Calculated properties

We ran r²SCAN on a nanosheet of tungstenite (WS₂) (P6₃/mmc) (1L) and found that its EA is 3.95 eV. In the lab, WS2 (R3m) shows an electron affinity of 3.62 eV (film, 1 layer, inverse photoemission with UPS). When TaRu₃ (Pm-3m) is calculated with GGA-PBEsol, the electronic density of states near the Fermi level (within about 0.4 eV) is 1.110 states/eV per atom. When In₂GaAlAs₄ (Pmm2) is calculated with DFT-LDA, the theoretical largest gap near EF is 0.291 eV and the theoretical energy gap between occupied and unoccupied states is 0.291 eV. When the (100) surface of In4GaBi5 (I-4m2) (7.2 Å film) is calculated with GGA-PBE, the specific surface energy is 0.27 J m-2.